Simulation summary

At the PBEsol level, tetragonal TaCo5Al4 in P4/mmm (at 3 GPa) shows a volume of 11.6 Å³/atom.
At the r2SCAN level, tetragonal Nb3Co2Cu in P4/mmm shows a volume of 14.2 Å³/atom.
At the r2SCAN level, Mo3InO9 in P6mm shows a volume of 14.3 Å³/atom.
When NbAs2 (C2/m) is measured, the volume is 18.01 Å³/atom (295 K, diffraction). At the r2SCAN level, NbAs2 in C2/m (started as C2) shows a volume of 18.2 Å³/atom.